r2SCAN+rVV10 run on Ag2HfSe3 (silver hafnium selenide) (space group C2/m, no. 12) finished: E_f = -0.7 eV per atom
r2SCAN run on CaSiO3 (space group R-3) finished: calculated lowest direct bandgap = 5.24 eV
PBE run on La2Pt9B6 (lanthanum platinum boride) (space group P6/mmm, no. 191) finished: maximum local magnetic moment = 0.11 μ_B, magnetisation μ_0M = 0.02 T, absolute DOS spin polarization at E_F = 14 %, energy of the lowest non-ferromagnetic order relative to the ferromagnetic state = 8 meV per magnetic atom
rev-vdW-DF2 run on CsGeI3 (space group R3m) finished: volume = 42 Å³/atom; vs measured: volume 42.79 Å³/atom (293 K, diffraction)
r2SCAN run on LiCaMn6O8 (lithium calcium manganese oxide) (space group Fm-3m, no. 225) finished: calculated band gap = 0.0 eV
r2SCAN+U run on Ca2CdWO6 (calcium cadmium tungsten oxide) (space group P2_1/c, no. 14) finished: net spin moment = 0.0 μ_B/atom
r2SCAN+U+rVV10 run on LiTl2FeCl6 (lithium thallium iron chloride) (space group P4/mbm, no. 127) finished: net spin moment = 0.0 μ_B/atom
r2SCAN run on EuNiIr (space group P4122) finished: maximum local magnetic moment = 6.70 μ_B, magnetisation μ_0M = 1.52 T, absolute DOS spin polarization at E_F = 62 %, energy of the lowest non-ferromagnetic order relative to the ferromagnetic state = 48 meV per magnetic atom